First-principles data

SrCo2HfO6 (No. 167) was studied in PBE+U, where its E_form equals -2.42 eV atom⁻¹.
Within MACE-MPA-0+D3(BJ) (machine-learned potential), LuSi2TaO8 (No. 82) is found to have a VRH shear modulus G of 107.4 GPa, an isotropic Young's modulus in the Voigt–Reuss–Hill (VRH) scheme of 278.8 GPa, a C11 of 430.5 GPa, a C12 of 176.0 GPa, a C13 of 145.9 GPa and a C33 of 310.6 GPa.
Within GGA-PBE, AlB2-type VB2 (-1% (0001) biaxial strain) is found to have an atomic volume of 7.7 Å³ per atom. In experiments on unstrained VB2 (P6/mmm), the volume is 7.82 Å³/atom (diffraction).
TiSi (No. 65) was studied in RPBE, where its wavenumber of the lowest-lying optical phonon at the Brillouin zone centre (negative if imaginary) equals 125.3 1/cm.